formula & space group & case & functional & remark & average volume per atom [Å³ per atom] & measured \\
\hline
L10 AuFe & - & - & DFT (PBEsol) & - & 14.4 & - \\
tetragonal ReMo4 & I4/m & - & DFT (PBEsol) & - & 15.2 & - \\
tetragonal SnSiP2 & I-42d & - & DFT (PBEsol) & - & 20.7 & - \\
cubic SnCs2F6 & Fm-3m & - & DFT (PBEsol) & - & 21.3 & - \\
orthorhombic Bi2PdBa & Cmcm & - & PET-OMat-S (machine-learned potential) & - & 31.9 & - \\
rutile-type ZrO2 & P42/mnm & - & DFT (PBEsol) & - & 12.7 & ZrO2 (P21/c): volume 11.74 Å³/atom (diffraction) \\
Ag5Al4 & I4/mmm & - & DFT (PBEsol) & - & 16.1 & - \\
Cu5Hg2Al & I4/mmm & - & vdW-DF3-opt2 & - & 14.2 & - \\
tetragonal CH4N2Se & P-421m & +2% biaxial strain parallel to (001) & rVV10 & - & 14.3 & - \\
trigonal SnIn6Sr2 & P-3m1 & - & MACE-MPA-0 (machine-learned potential) & - & 29.9 & - \\
tetragonal CrLaO4 & I41/a & ferromagnetic (001) sheets with alternating magnetization & DFT (PBEsol) & - & 13.1 & - \\
C20H17ClN2O4 & P1 & at 4 GPa & r2SCAN+D3(BJ) & - & 8.2 & C20H17ClN2O4 (P1) at ambient pressure: volume 10.29 Å³/atom (296 K, diffraction) \\
tetragonal Al5Co4Mo & P4/mmm & +2.4% biaxial strain parallel to (001) & DFT (PBEsol) & - & 12.3 & - \\
trigonal Mg3Cd3S2Se4 & P3m1 & -2% uniaxial strain parallel to [11-20] & PET-OMAD-S (machine-learned potential) & - & 25.8 & - \\
orthorhombic In2La2ZnMg & Immm & - & hybrid DFT (HSE06) & - & 27.9 & - \\
orthorhombic InAuNi & Imma & +1.6% uniaxial strain parallel to [010] & DFT (PBEsol) & - & 18.0 & - \\
trigonal Ag3CeSb2 & P-3m1 & - & SevenNet-0 (machine-learned potential) & - & 23.4 & - \\
tetragonal Np & P4/nmm & +3% biaxial strain parallel to (001) & DFT (r2SCAN) & - & 18.7 & unstrained Np (Pnma): volume 19.22 Å³/atom (diffraction) \\
rhombohedral Bi4Cu2Ag & R-3m & - & DFT (r2SCAN) & - & 24.7 & - \\
monoclinic WSnO5 & C2 & +3% uniaxial strain parallel to [010] & MACE-MPA-0 (machine-learned potential) & - & 12.6 & - \\
CoRh & Pnma & - & PET-OMat-S (machine-learned potential) & - & 12.7 & - \\
monoclinic Mo3Ti4 & C2/m & +3% biaxial strain parallel to (100) & DFT (r2SCAN) & - & 16.5 & - \\
tetragonal Pt6CrMo & P4/mmm & +1% biaxial strain parallel to (100) & DFT (r2SCAN) & - & 15.3 & - \\
orthorhombic Co5RuW2 & Amm2 & - & DFT (r2SCAN) & - & 11.8 & - \\
tetragonal Cr3V2 & I4/mmm & - & PET-OMat-S (machine-learned potential) & - & 12.2 & - \\
monoclinic SnIn2CdAs3P & Cm & Cm-ordered, unlike-pair fraction 50% & DFT (r2SCAN) & - & 27.8 & - \\
KLuO2 & P63/mmc & at 5 GPa & DFT (r2SCAN) & - & 14.6 & - \\
FeHg2SeTe2 & C2/m & - & MACE-MPA-0 (machine-learned potential) & doubtful: the cells may differ in a second way, such as a distortion that only some of them made, so their differences needn't come from the stated change & 26.8 & - \\
monoclinic V2OF5 & C2 & -2.4% biaxial strain parallel to (001) & DFT (PBEsol) & - & 12.4 & - \\
Hf5N4 & I4/m & -2.4% biaxial strain in the (110) plane & CHGNet 0.3.0 (machine-learned potential) & - & 12.6 & - \\
double perovskite Ba2NiMoO6 & Fm-3m & - & hybrid DFT (HSE06) & - & 13.0 & volume 13.03 Å³/atom (diffraction) \\
rhombohedral Ge4STe3 & R3m & -0.5% biaxial strain parallel to (0001) & DFT (r2SCAN) & - & 26.4 & - \\